Computed values

Ba5Mg [C2/m] was studied in PET-OMat-S (machine-learned potential), where its formation energy per atom equals 0.01 eV per atom.
FeCo2Ge [P4/mmm] ((001) plane strained biaxially by -0.8%) was studied in PBEsol, where its density of states within about 0.2 eV of the Fermi energy equals 0.855 states/eV per atom, its average vF equals 2.462 10⁵ m/s, its spin polarisation in the vicinity of the Fermi level equals -59.49 %, its maximum spin magnetic moment on a single atom equals 2.670 μB, its spin-orbit-induced magnetic anisotropy energy (positive for an easy axis) equals -0.052 meV per atom and its MAE per unit volume (positive for easy-axis anisotropy) equals -0.736 MJ/m³.
4Hb-TaS2 [P63/mmc] was studied in vdW-DF3-opt1, where its mean atomic volume equals 18.7 A^3/atom. Experimentally, TaS2 (Fmm2) has a volume of 35.06 Å³/atom (diffraction).
Within SevenNet-0 (machine-learned potential), Cd2Mg6S5Te3 [P3m1] ((0001) plane strained biaxially by +0.5%) is found to have an energy difference ΔE with respect to the unstrained lattice of 0.329 meV per atom and a mean in-plane normal stress in the tension-positive convention of 0.381 GPa.
Within PBEsol, δ-TaN is found to have a mean atomic volume of 10.5 A^3/atom. In experiments on TaN (P6/mmm), the volume is 11.28 Å³/atom (diffraction).
Within rVV10, C10H14MgN4O8 [P-1] ((001) plane strained biaxially by +0.75%) is found to have a mean atomic volume of 9.4 A^3/atom. In the lab, unstrained C10H14MgN4O8 (P-1) shows a volume of 9.69 Å³/atom (293 K, diffraction).
Cd8Ge [I4/mmm] was studied in PET-MAD-S 1.6 (machine-learned potential), where its minimum optical phonon frequency ω_min at the Γ point (imaginary modes negative) equals 22.17 cm⁻¹.
Within PBEsol, Ta3Nb4 [I4/mmm] is found to have a bulk modulus B0 of 193 GPa.
Ti2Pt3S3Se7 [P3m1] (at 2 gigapascals) was studied in HSE06+D3(BJ), where its theoretical band gap equals 0.00 eV.
Within PET-OMAD-S+D3(BJ) (machine-learned potential), Sc6WO12 [R-3] ((0001) plane strained biaxially by -1.2%) is found to have an energy difference ΔE with respect to the unstrained lattice of 3.410 meV per atom and a mean in-plane normal stress in the tension-positive convention of -4.247 GPa.
FePdF6 [R-3] was studied in SCAN, where its density of states within about 0.2 eV of the Fermi energy equals 0.365 states/eV per atom, its spin polarisation in the vicinity of the Fermi level equals 82.88 % and its maximum spin magnetic moment on a single atom equals 4.205 μB.
Within PBEsol, Au2Cu4Sn3 [C2/m] is found to have a crystallographic density Dx of 10.60 g/cm3, an avg. NN distance rNN of 2.589 angstrom, a cell length a of 8.691 angstrom, a lattice parameter b of 4.213 angstrom, a c of 9.073 angstrom and an interaxial angle β in the conventional cell of 108.8 °.
CsNaOsO4 [I-4] was studied in B1WC, where its theoretical band gap equals 2.34 eV.
LiPt3 [Pm-3m] was studied in PBEsol, where its mean atomic volume equals 14.0 A^3/atom.
Within revTPSS, Na2ZnSnSe4 [I-42m] is found to have a mean atomic volume of 23.5 A^3/atom.
Within PBEsol, MnFe2Pd2Ni7 [Pmm2] ((001) plane strained biaxially by -3%) is found to have a density of states within about 0.4 eV of the Fermi energy of 0.874 states/eV per atom, a spin polarisation in the vicinity of the Fermi level of -35.08 %, a maximum spin magnetic moment on a single atom of 3.262 μB and a mean in-plane normal stress in the tension-positive convention of -9.581 GPa.
Within SevenNet-0 (machine-learned potential), Re2SiGe [P21] is found to have a formation energy per atom of -0.11 eV per atom.
Within PET-OMat-S (machine-learned potential), BaAgGa3 [I4mm] (under +1.12% shear between [001] and [100]) is found to have an energy difference ΔE with respect to the unstrained lattice of 0.296 meV per atom and a shearing stress (τ) of 0.323 GPa.
Within revPBE0, Ca2GeS4 [P21/m] (uniaxial strain ε = +1.2% along [001]) is found to have a theoretical Eg^dir of 4.194 eV.
Within MACE-MPA-0 (machine-learned potential), In2Al3NSb4 [R3m] is found to have a mean atomic volume of 28.1 A^3/atom.
Mn4Fe [I4/m] was studied in MACE-MPA-0 (machine-learned potential) (remark: doubtful: it relaxed to a cell whose proportions differ from the given one's by over 8%), where its elastic constant C44 equals 145.0 GPa, its Poisson's ratio from the Hill-averaged bulk and shear moduli equals 0.247, its longitudinal sound speed in the polycrystalline material equals 5.196 km s⁻¹, its shear sound speed (polycrystalline) equals 3.012 km s⁻¹ and its Debye characteristic temperature from elastic data equals 447.2 K.
Within HSE06, Ga2BN3 [Imm2] (at 5 gigapascals) (remark: doubtful) is found to have a CBM effective mass of 0.31 m0.
MoSiC2 [P-4m2] (at 2.5 GPa) was studied in LDA (remark: without LO-TO splitting), where its highest Γ-point phonon frequency equals 738 cm⁻¹.
V2FeCo3 [C2] (+4.5% biaxial strain in the (001) plane) was studied in PBEsol, where its net magnetization equals 0.59 μB/atom.